Formula  Symmetry  Functional  Result  lab value
rhombohedral Hf2NiTe2  R3m  r2SCAN+rVV10  magnetic moment per atom 0.17 Bohr magnetons per atom  -
(001) tetragonal UO4 surface  I4/mmm  r2SCAN+rVV10  depth of the valence band maximum below the vacuum level in semilocal DFT 8.24 eV; semi-local DFT electron affinity (EA) 7.46 eV  -
tetragonal NbBO4  I4_1/amd  r2SCAN+D4  volume per atom 8.8 Å^3/atom  volume 8.81 Å³/atom (diffraction)
orthorhombic ZnCs2S2  Ibam  r2SCAN+rVV10  mass per unit volume 4.18 g/cc; energy relative to the most stable decomposition products -43 meV/atom; cohesive energy per atom 3.16 eV atom⁻¹  -
orthorhombic Ba(OH)2·H2O  Pmc2_1  r2SCAN+rVV10  self-trapping energy E_ST of a hole 0.92 eV; self-trapped hole (STH) level above E_v 2.39 eV  -
LuCu2ScO4  P-3m1  r²SCAN  mass per unit volume 6.27 g/cc; energy relative to the most stable decomposition products 40 meV/atom; cohesive energy per atom 6.00 eV atom⁻¹  -
cubic Pd2La  Fd-3m  r²SCAN  volume per atom 20.0 Å^3/atom  -
Si: the Si(001) surface with 1 Cl, 3 Ge and 2 Si added, structure c558c4  -  Ours   (PBEsol)  E − E_start -1.61 eV  -